DFT-r2SCAN gives Mn2CoGe2 [C2/m] a V/N of 14.4 Å³/atom.

DFT-r2SCAN gives YRuP [P4/nmm] a crystal density of 6.79 g/cm3 and a cohesive energy of the solid of 5.70 eV atom⁻¹.

DFT-PBE predicts that cubic inverse perovskite Ca$_{3}$SiO has a net magnetic moment μ of 0.00 Bohr magnetons per atom.

DFT-PBE gives CoBe$_{4}$Si [F$\bar{4}$3m, no. 216] a ΔH$_{f}$ of -0.20 eV atom⁻¹.

r²SCAN+U gives Cs$_{2}$NaMnBr$_{6}$ [C2/m, no. 12] (remark: the magnetic order is undecided) a net magnetic moment μ of 0.40 Bohr magnetons per atom.

DFT-PBE gives Li2CaGeO4 [Pmn21] a V/N of 12.1 Å³/atom. In experiments on Li2CaGeO4 (I-42m), the volume is 10.89 Å³/atom (diffraction).

DFT-r2SCAN predicts that ScTc$_{2}$As [Cmcm, no. 63] has a net magnetic moment μ of 0.00 Bohr magnetons per atom.

r²SCAN+rVV10 gives KIn$_{2}$Br$_{3}$ [Cmcm, no. 63] a ΔH$_{f}$ of -1.12 eV atom⁻¹.

DFT-PBE gives Ce$_{3}$Co$_{11}$B$_{4}$ [P6/mmm, no. 191] a crystal density of 8.58 g/cm3, a formation energy ΔE$_{cp}$ relative to the most competing phases of 4 meV/atom, a cohesive energy of the solid of 5.56 eV atom⁻¹ and a total DOS at the Fermi energy of 0.98 per eV per atom.

DFT-r2SCAN gives CaAgSeF [P4/nmm, no. 129] a V/N of 18.4 Å³/atom.

DFT-r2SCAN predicts that Ba$_{3}$Ir$_{4}$Cd$_{4}$ [I$\bar{4}$3m, no. 217] has a net magnetic moment μ of 0.00 Bohr magnetons per atom.

r²SCAN+rVV10 gives MnF3 [C2/c] a computed bandgap energy of 0.08 eV.

DFT-r2SCAN gives GdVB$_{4}$ [Cmmm, no. 65] a ΔH$_{f}$ of -0.72 eV atom⁻¹.

r²SCAN+U gives NiFeF$_{6}$ [P4/m, no. 83] a ΔH$_{f}$ of -2.19 eV atom⁻¹.

DFT-r2SCAN predicts that Y$_{4}$CF$_{6}$ [P4$_{2}$/nmc, no. 137] has a ΔH$_{f}$ of -3.28 eV atom⁻¹.

PBEsol+U+V (U and V by linear response) gives MnMo2O4 [R-3m] (element: Mo) an E$_{g}$ (PBEsol+U+V) of 2.17 eV.

r²SCAN+U gives MnRu$_{2}$O$_{6}$ [P$\bar{3}$1m, no. 162] a V/N of 10.7 Å³/atom.

DFT-PBE gives K$_{2}$TiTeO$_{6}$ [Fm$\bar{3}$m, no. 225] a computed min. direct gap of 1.22 eV.

r²SCAN+rVV10 gives Li$_{2}$AuCl$_{3}$ [C2/m, no. 12] a net magnetic moment μ of 0.00 Bohr magnetons per atom.

r²SCAN+U predicts that CoFe$_{2}$F$_{6}$ [C2/m, no. 12] has a net magnetic moment μ of 0.56 Bohr magnetons per atom.

DD-r²SCANH gives Sc$_{4}$N$_{2}$S$_{3}$ [Pnna, no. 52] an offset of the lowest direct gap above the band gap computed with DD-r²SCANH of 0.07 eV.

DFT-r2SCAN gives PtSnO$_{4}$ [I4$_{1}$md, no. 109] a ΔH$_{f}$ of -1.23 eV atom⁻¹.

PET-MAD corrected by r²SCAN, by classical dynamics at 300 K gives ZnBeSi2O6 [C2] (temperature: 1200) a linear thermal expansion coefficient at 300 K from molecular dynamics with a DFT-corrected potential of 1.3 ×10⁻⁶ K⁻¹.

DFT-r2SCAN gives Li$_{4}$NiFe$_{3}$O$_{8}$ [Cm, no. 8] a ΔH$_{f}$ of -1.80 eV atom⁻¹.